Calculated properties

r2SCAN+rVV10 run on amorphous SiO2 with 4.1 OH/nm², reaction O-H* + (O)2Si(OEt)2* → (O)3Si(OEt)* + EtOH (later ligand exchange; following O-H* + Si(OEt)4 → O-Si(OEt)3* + EtOH and then O-H* + O-Si(OEt)3* → (O)2Si(OEt)2* + EtOH; the grafted Si is bonded to two O of the surface), 1.45 nm² surface cell (remark: may be largely strain; one patch of a glass that a learned potential made) finished: length of the newly formed Si-O bond in the product = 1.64 Å
ωB97M-V/SMD//B3LYP-D4 run on the aqueous cleavage of the Al-N bond of [Al(OH)3-NH2]⁻ (a cluster model of AlN in an alkali) by F⁻, 3 further explicit waters, etchant at 1 mol/L, a path on which the metal first binds the new group (remark: this method missed its lab check; continuum solvation is poor at so high a charge; the metal has fewer neighbors than in many solids, so may react far more easily than its film; the metal may hold too few waters; ωB97M-V's barriers on metals are below measured ones) finished: gas-phase electronic energy term in the Gibbs free energy barrier ΔG‡ at 25 °C = 80.8 kJ/mol, implicit-solvent correction to the activation free energy at 25 °C = -41.2 kJ/mol, ΔZPE term of the free-energy barrier ΔG‡ at 25 °C = -3.9 kJ/mol, thermal enthalpy contribution to the Gibbs free energy of activation at 25 °C = -0.5 kJ/mol, -TΔS term in the Gibbs free energy barrier at 25 °C = 3.5 kJ/mol
LAK on r2SCAN geometries run on indium zinc oxide (amorphous, 1 In per 3 Zn), O atom (bonded to 1 In and 3 Zn; 3.47 Å from the defect) at interstitial H (charge -1; as a hydroxyl; nearest metals In at 2.4 Å, Zn at 2.5 Å, Zn at 2.6 Å, Zn at 2.8 Å and Zn at 2.9 Å) (remark: such values missed their lab check; a learned potential made the glass; it may ionize in a larger cell; metals trap two of the electrons, and in HSE06 such forms are almost never as stable as charge +1; includes a lasting rearrangement of the glass; the sign means little, as η is near 1) finished: ¹⁷O quadrupolar coupling constant C_Q = 3.05 MHz
transition-state theory on optB88-vdW//r2SCAN+rVV10 run on bare Mo(110), MoCl5 adsorbed on a full inhibitor layer of diethyl sulfide (bound by Et2S → C2H5S* + C2H5*; 2.6 per nm²), less one molecule per cell,, 1.54 nm² cell, gas at 10 Pa (remark: not checked against measurements; the reference layer relaxed to a lower form; with estimated vibrations) finished: log10 of the equilibrium site occupancy (fraction of sites) by the intact molecule at 400 °C, neglecting reactions = 0.0
r2SCAN+rVV10 run on a free-standing (10-10) film of 12 cation layers cut from α (corundum, R-3c) Al2O3, indexed on a 4.8 × 4.8 × 13.0 Å cell, with 3 HF taken up on each face per 62 Å² cell (remark: not checked against measurements; sensitive to the arrangement of H) finished: magnitude of the vacuum potential step across the slab = 0.00 eV
r2SCAN + spin-orbit coupling + Boltzmann transport with a constant mean free path run on γ''-Ni3Nb, r2SCAN lattice parameters and atomic positions (remark: not checked against measurements) finished: orbital magnetoresistance with the field perpendicular to the current (three-axis average, field × mean free path = 100 T nm) = 0.19 %, orbital magnetoresistance with the field perpendicular to the current (three-axis average, field × mean free path = 1000 T nm) = 13 %, longitudinal orbital magnetoresistance Δρ/ρ at Bℓ = 100 T nm, averaged over three axes = 0.16 %, longitudinal orbital magnetoresistance Δρ/ρ at Bℓ = 1000 T nm, averaged over three axes = 11 %
CCSD(T)//ωB97X-D3(BJ) run on gas-phase dissociative electron attachment e⁻ + AgCl(CNMe) → AgCl⁻ + CNMe, CNMe: methyl isocyanide (remark: not checked against measurements) finished: thermochemical onset at 0 K = 0.16 eV
r2SCAN-D4/SMD//B3LYP-D4 with 12 explicit outer waters run on formation of [SiF6]²⁻ from [SiF5(OH)]²⁻ and HF in aqueous solution with release of H2O (remark: not checked against measurements, and ωB97M-V/SMD's mean absolute error on binding constants is 1.8 log units) finished: decadic logarithm of Keq at 25 °C = 3.6
rev-vdW-DF2 run on S-substituted NbSi2(10-12) (Si-terminated, one Si → S, site depth 4.1 Å) finished: vertical offset of S above the highest atoms of the clean substrate = -4.17 Å, displacement Δr of S from its nominal lattice site = 0.05 Å, r(S–nearest Nb) = 2.49 Å, r(S–nearest Si) = 2.68 Å, Bader effective charge of S = -0.98 e, largest shift in a host atom's position = 0.14 Å
HSE06 (partly with r2SCAN force constants) + T-matrix and Boltzmann transport run on wurtzite gallium(III) nitride (P63mc), Mg substitutional on Ga, net charge -1 per defect, number density 1 x 10^20/cm^3, scattering by free charge carriers excluded (remark: the same calculation in r2SCAN missed its lab check on dopants that give free carriers; the defect's scattering is probably a little low) finished: mean phonon-defect scattering rate τ⁻¹ at 1 THz from the force-constant perturbation VK alone = 0.018 ns⁻¹, mean phonon-defect scattering rate τ⁻¹ at 1.5 THz from the force-constant perturbation VK alone = 0.090 ns⁻¹, mean phonon-defect scattering rate τ⁻¹ at 2 THz from the force-constant perturbation VK alone = 0.29 ns⁻¹, mean phonon-defect scattering rate τ⁻¹ at 3 THz from the force-constant perturbation VK alone = 1.7 ns⁻¹, mean phonon-defect scattering rate τ⁻¹ at 4 THz from the force-constant perturbation VK alone = 11 ns⁻¹, mean phonon-defect scattering rate τ⁻¹ at 6 THz from the force-constant perturbation VK alone = 14 ns⁻¹
hybrid DFT (HSE06) run on Fe substituting for Hf in free-standing monolayer 1T-HfS2 (remark: such values missed their lab check) finished: (-/2-) double acceptor level above the valence band = 1.87 eV, (-/2-) double acceptor level below the conduction band = 0.32 eV, charge-state transition energy E(-1/-2) on the absolute vacuum scale = -5.19 eV
r2SCAN+rVV10 run on bare (0001)-oriented ruthenium surface, C atom (in C5H5Ru; bonded to H, 2 C and Ru; one of 5 alike) of the adsorbed product of the step RuCp2 → Ru(C5H5)* + C5H5*, surface coverage 0.99 nm⁻² (remark: the product may have lower forms) finished: bonded C–H distance = 1.08 Å, shortest C-C bond distance = 1.42 Å, upper end of the C–C bond-length range = 1.43 Å, bonded C–Ru distance = 2.27 Å, vertical distance above the highest heavy atom of the adsorbate-free surface = 3.7 Å
RPBE-D3//r2SCAN+rVV10 run on AlMe2Cl adsorbed on bare rutile GeO2(110), molecular adsorption, coverage 0.93 nm⁻² (remark: not checked against measurements; depends on the slab's thickness; counts from the monomer, though the vapour can be largely dimers; at best metastable, as a reacted form is lower in r2SCAN+rVV10) finished: binding energy to the surface (negative if bound) = -1.89 eV
CCSD(T)//ωB97X-D3(BJ) run on gaseous VCl, name: vanadium monochloride (remark: not checked against measurements) finished: IE_ad = 7.35 eV, vertical EA = 1.26 eV, EA_adiab = 1.29 eV, anion VDE = 1.33 eV
optB88-vdW//rev-vdW-DF2 run on Ru(C6H6)(chd) adsorbed on Al-terminated RuAl(100), chd: 1,3-cyclohexadiene (remark: the same calculation in rev-vdW-DF2 missed its lab check on binding energies) finished: adsorption Gibbs free energy ΔG_ads(T, p) at T = 200 °C and p = 10 Pa, harmonic approximation = 0.58 eV, adsorption Gibbs free energy ΔG_ads(T, p) at T = 300 °C and p = 10 Pa, harmonic approximation = 0.85 eV, adsorption Gibbs free energy ΔG_ads(T, p) at T = 400 °C and p = 10 Pa, harmonic approximation = 1.11 eV
DD-r2SCAN run on 4H-silicon carbide, N interstitial, spin state with total moment 1 μB for defect charge +2 and 0 μB for defect charge +1 (remark: such values missed their lab check) finished: emission bandwidth at 0 K for electron capture by a center of charge +2 = 0.49 eV
HSE06 (relaxed in HSE06) run on interstitial O in amorphous In-Ga-Zn-O with an In:Ga:Zn atomic ratio of 4:2:3 (remark: a learned potential made the glass; not checked against measurements, and a related check on crystals missed) finished: standard deviation among sites of the thermodynamic charge transition level (0/-2) = 0.28 eV, standard deviation among sites of the thermodynamic charge transition level (0/-1) = 0.46 eV, standard deviation among sites of the thermodynamic charge transition level (-1/-2) = 0.25 eV, standard deviation over sites of the (0/-2) transition level above the valence band maximum = 0.26 eV, standard deviation over sites of the (0/-1) transition level above the valence band maximum = 0.42 eV, standard deviation over sites of the (-1/-2) transition level above the valence band maximum = 0.27 eV
DFT (r2SCAN) run on AuLa (Pnma), setting with b shortest and a longest finished: a = 7.633 Å, lattice constant b = 4.872 Å, c lattice constant = 5.939 Å; vs measured: a = 7.605 Å (single crystal, 295 K, single-crystal X-ray diffraction, on the paper's own axes)
ωB97M-V/SMD//B3LYP-D4 run on the intermediate in the aqueous cleavage of the Si-C bond of SiF3-CH3 (a cluster model of a low-k organosilicate) by HF, 3 further explicit waters, etchant at 1 mol/L, associative path; at this point: adduct finished: bond order (Wiberg) of the Si–C linkage to the departing fragment = 0.80, IAO atomic charge at the Si centre = 1.95 e, IAO charge q(C) of the leaving atom = -0.94 e
DFT (r2SCAN) run on non-crystalline In–Ga–Zn oxide with [In]:[Ga]:[Zn] = 1:1:2, O atom (bonded to 2 Ga and 1 Zn; to 1 In, 2 Ga and 1 Zn without the defect; 2.76 Å from the defect) at interstitial H (charge -1; as a hydroxyl; nearest metals Ga at 2.4 Å, In at 2.6 Å, Zn at 2.9 Å, Ga at 3.1 Å and Ga at 3.3 Å) (remark: such values missed their lab check; a learned potential made the glass; metals trap two of the electrons, and in HSE06 such forms are almost never as stable as charge +1; includes a lasting rearrangement of the glass) finished: ¹⁷O quadrupolar coupling constant C_Q = 4.41 MHz, EFG asymmetry parameter η = 0.40
PBEsol + non-self-consistent spin-orbit coupling on rescaled r2SCAN geometries run on AlPt (P213), freestanding 0.98-nm-thick (100)-oriented thin film, 8 atomic layers, both surfaces Al/Pt-terminated and cut 0.92 Å above the next Al/Pt plane, T = 300 K, transport along the higher-conductivity in-plane <100> direction (remark: not checked against measurements) finished: ballistic electrical conductance per unit width with a rigid -0.2 eV shift of the Fermi level = 4.11 G₀/nm, ballistic electrical conductance per unit width with a rigid -0.1 eV shift of the Fermi level = 4.54 G₀/nm, ballistic electrical conductance per unit width with a rigid +0.1 eV shift of the Fermi level = 4.57 G₀/nm, ballistic electrical conductance per unit width with a rigid +0.2 eV shift of the Fermi level = 3.77 G₀/nm
DFT (r2SCAN) run on monoclinic (P21/c) HfO2 with Lu on 6.25% of the cation sites and compensating vacancies on 1.56% of the O sites, stress-free, one quasi-random Hf30Lu2O63 cell (remark: not checked against measurements) finished: smallest pseudocubic lattice constant = 5.130 Å, middle pseudocubic lattice parameter = 5.192 Å, longest pseudocubic axis = 5.303 Å
scalar-relativistic r2SCAN run on neutral Ti atom interacting with a neutral Ba atom in vacuum, spin treatment: unrestricted, state: lowest found finished: total spin squared ⟨S²⟩ at an interatomic distance of 0.3 Å = 0.00, total spin squared ⟨S²⟩ at an interatomic distance of 0.35 Å = 2.00, total spin squared ⟨S²⟩ at an interatomic distance of 0.4 Å = 2.20, total spin squared ⟨S²⟩ at an interatomic distance of 0.45 Å = 2.90, total spin squared ⟨S²⟩ at an interatomic distance of 0.5 Å = 2.01, total spin squared ⟨S²⟩ at an interatomic distance of 0.6 Å = 2.01
RPBE on r2SCAN+rVV10 geometries run on Mo/1H-MoS2 free-standing monolayer with two adjacent top-face S monovacancies (one Mo atom) (remark: not checked against measurements; from below, a trap on the path costs more to leave) finished: crossing barrier from the upper face to the lower face, with the landed adatom as initial state = 2.99 eV, out-of-plane diffusion barrier across the sheet from the bottom side, from the landing site = 0.70 eV
r2SCAN+rVV10//rev-vdW-DF2 run on CF3C(O)2CC(CF3)O* dissociation into CC(CF3)O* and CF3C(O)O* on Rh(211) (remark: the same calculation in rev-vdW-DF2 missed its lab check; the slab's lower magnetic state isn't used) finished: intrinsic activation energy of the surface step, from the adsorbed reactant = 0.32 eV
DFT (r2SCAN) run on diamond-cubic Ge (Fd-3m), N on Ge's site next to Si on Ge's site, net spin 1 μB at charge 0 and 0 μB at charge -1 (remark: such values missed their lab check) finished: ħω_eff, charge state q = 0, along the 0/-1 configuration coordinate = 14 meV, Franck–Condon relaxation energy in charge state -1 after a vertical transition from charge state 0 = 0.22 eV, S (q = -1, from the q = 0 geometry) = 16, ħω_eff, charge state q = -1, along the 0/-1 configuration coordinate = 14 meV
ωB97M-V//ωB97X-D3(BJ) run on the gas-phase dissociative electron attachment e⁻ + ZnCl(NMe2) → Zn(NMe2) + Cl⁻ (remark: not checked against measurements) finished: thermochemical onset at 0 K = 1.03 eV
ωB97M-V/SMD//B3LYP-D4 run on wet chemical oxidation of the Ge-Te bond in GeTe (cluster model GeH2(OH)-TeGeH3) by aqueous Br2, with 3 extra water molecules treated explicitly, 1 mol L⁻¹ etchant, oxidation via a multistep mechanism (remark: this method missed its lab check) finished: Gibbs free energy of the reactant complex relative to the separated reactants at 25 °C = 42.5 kJ/mol, free energy of the intermediate before bond cleavage with respect to the isolated reactants at 25 °C = -55.2 kJ/mol, relative Gibbs energy of the post-reaction complex (25 °C, separated reactants as zero) = -137.5 kJ/mol
ωB97X-V run on saddle point for the gas-phase MoF6 + AlCl3 → MoClF5 + AlCl2F ligand-exchange reaction, singlet channel, step 1 out of 2 finished: distance between the Mo and F atoms whose bond is broken in the reaction = 2.00 Å, Mo-F MBO (bond broken on reaction) = 0.46, distance between the Al and Cl atoms whose bond is broken in the reaction = 2.13 Å, Al-Cl MBO (bond broken on reaction) = 1.01, r(Mo–Cl) for the bond made in the reaction = 3.34 Å, MBO of the Mo–Cl bond that forms in the reaction = 0.23
hybrid DFT (HSE06) run on Sm-substituted polar orthorhombic HfO2 with Sm on 18.8% of cation sites and 4.69% of the O sites vacant to compensate it, fully relaxed, single Hf26Sm6O61 SQS (remark: not checked against measurements; the polar phase is strongly distorted) finished: mean high-frequency relative permittivity = 4.29
DFT (PBEsol) run on Al (Fm-3m), V migration by the vacancy mechanism, path: the lowest for long-range travel, on Al's site, paired with a vacancy of Al (remark: this method missed its lab check) finished: migration volume ΔVm = ∂Em/∂P = 5.3 Å^3, dE_m/dε for in-plane biaxial strain, (111) plane (ε > 0 in tension, min. over orientations) = -53 meV/%, maximum ∂Em/∂ε_biax over orientations, (111) plane, tensile strain positive = -8 meV/%, lowest (signed) strain coefficient of the migration energy among orientations, under uniaxial tension along [100] = -75 meV/%, maximum strain derivative of the migration barrier over orientations, uniaxial stress along [100] (tensile strain positive) = 25 meV/%
DD-PBE0 on HSE06 geometries run on diamond cubic silicon, Zn–Zn complex (Zn(Si)–Zn(Si)), charge +1, spin 1/2, about C2h symmetry, nucleus: Si with 3 Si at 2.34 to 2.36 Å and 1 Zn at 2.37 Å, with the most spin, mean of 2 alike (remark: probably depends on the cell's size; sensitive to the k-mesh) finished: integrated spin magnetization in the atom's Voronoi volume = 0.089 electrons